DFT results

ZrTi3B2 (P-1) by DFT (PBEsol) => volume 13.6 Å³ per atom
rhombohedral SZO (R3̄, no. 148) by PET-OMat-S (machine-learned potential) => volume 15.3 Å³ per atom [measured: SrZrO3 (Pnma): volume = 13.79 Å³/atom (diffraction)]
PbTaNbO6 (P1) by DFT (r2SCAN) => volume 14.9 Å³ per atom
monoclinic Sn₄K₄As₂SbP (Cm, no. 8) by PET-OMat-S (machine-learned potential) => volume 33.5 Å³ per atom
tetragonal DyCd₃ (I4/mmm, no. 139), uniaxial strain ε = -2.4% along [110] by SevenNet-l3i5 (machine-learned potential) => volume 23.2 Å³ per atom
tetragonal InCs₂F₅ (P4/mmm, no. 123), biaxially strained by -1.5% in the (001) plane by DFT (r2SCAN) => volume 22.9 Å³ per atom
tetragonal AuOs₂Y₃ (P4/mmm, no. 123) by hybrid DFT (HSE06) => volume 20.7 Å³ per atom
Fe2S3N (C2/m), C2/m order with 0% unlike pairs by r2SCAN+rVV10 => volume 12.9 Å³ per atom
trigonal palladium ditelluride (P3̄m1, no. 164) by OFR2 => volume 24.2 Å³ per atom [measured: volume = 23.90 Å³/atom (113 K, diffraction)]
trigonal Co₆WNb (P3̄m1, no. 164) by DFT (PBEsol) => volume 11.3 Å³ per atom
Co2Cu2Al3 (I4mm) by PET-OMat-S (machine-learned potential) => volume 12.2 Å³ per atom
tetragonal CdPb₄S₃Se₂ (I4/mmm, no. 139), uniaxial strain ε = +1.2% along [001] by DFT (r2SCAN) => volume 27.2 Å³ per atom
tetragonal Au₅MnSb (P4/mmm, no. 123) by DFT-LDA => volume 18.3 Å³ per atom
monoclinic Cd₂Cu₄Ge₂SeSTe₆ (Cm, no. 8), biaxially strained by +3% in the (001) plane by hybrid DFT (HSE06) => volume 27.9 Å³ per atom
rhombohedral manganese orthotellurate (R3̄, no. 148) by r2SCAN+rVV10 => volume 12.0 Å³ per atom [measured: volume = 12.11 Å³/atom (293 K, diffraction)]
orthorhombic Sn₂Pd₃Co₅Sr₄Ge₆ (Fmm2, no. 42) by DFT (r2SCAN) => volume 19.3 Å³ per atom